According to PET-MAD-S 1.6 (machine-learned potential), cubic Mn1 Ni1 Ta1 Ti1 (F-43m) (ε_biax = +1% in the (001) plane) (remark: without LO-TO splitting) has a highest phonon wavenumber at q = 0 (without LO–TO splitting) of 260 cm^-1.
According to WC, hexagonal As1 La1 Pt1 (P-6m2) has a density of states N(E) averaged over approximately E_F ± 0.2 eV of 0.400 states/eV per atom and an average Fermi velocity of 3.385 10⁵ m/s.
According to DFT (r2SCAN), tetragonal Ni3 Rh1 Zn4 (P4/mmm) has a bulk modulus of 177 GPa.
At the DFT (PBEsol) level, tetragonal Ag1 La1 Sr1 Y1 (P4mm) (keeping the CaLaYAg lattice) (remark: doubtful) shows an average Fermi velocity of 2.970 10⁵ m/s.
According to HISS, orthorhombic F3 K1 Li2 (Immm) (ε_biax = -0.8% in the (010) plane) has a theoretical bandgap of 10.7 eV.
When unstrained MgSe (zinc blende, F-43m) is measured, the band gap is 4.05 eV (300 K). At the GW (G0W0 from HSE06) level, B3 magnesium selenide (ε_biax = +0.75% in the (111) plane) shows a theoretical minimum vertical band gap of 4.534 eV.
According to hybrid DFT (HSE06), BaRu2GeAs (I4mm) has a softest optical mode frequency at q = 0 (negative if unstable) of 94.36 cm^-1.
At the DFT (r2SCAN) level, monoclinic Au1 Rb1 S2 Se1 (C2/c) shows a theoretical minimum vertical band gap of 2.056 eV.
At the vdW-DF-C09 level, trigonal Ir2 Mg3 (P-3m1) shows a density of states N(E) averaged over approximately E_F ± 0.2 eV of 0.873 states/eV per atom.
According to TASK, orthorhombic Al1 B2 Ga1 N4 (Amm2) has a theoretical minimum vertical band gap of 4.328 eV.
According to HISS, rhombohedral Cu3 In4 (R-3m) has a theoretical bandgap of 0.0 eV.
According to r2SCAN+D3(BJ)-ATM, rhombohedral Br6 Cd1 Si1 (R-3) has a static k value of 15.
According to DFT (PBEsol), orthorhombic Ba1 Cd1 Cl6 Sr1 (Imm2) (remark: doubtful) has a harmonic mean of the directional hole effective masses of 1.504 m₀.
At the DFT (PBEsol) level, cubic Ag7 Ir1 (Fm-3m) shows a softest optical mode frequency at q = 0 (negative if unstable) of 81.63 cm^-1.
In the lab, unstrained As2Te3 (alpha, monoclinic, C2/m) shows a highest zone-centre phonon of 200 cm⁻¹ (powder, 300 K, Raman spectroscopy). According to r2SCAN+D3(BJ), α-As2Te3 (C2/m) (-4.5% uniaxial strain along [001]) (remark: without LO-TO splitting) has a highest phonon wavenumber at q = 0 (without LO–TO splitting) of 203 cm^-1.
At the CHGNet 0.3.0 (machine-learned potential) level, MgLa2Al (Fm-3m) shows a mean atomic volume of 29 A^3/atom.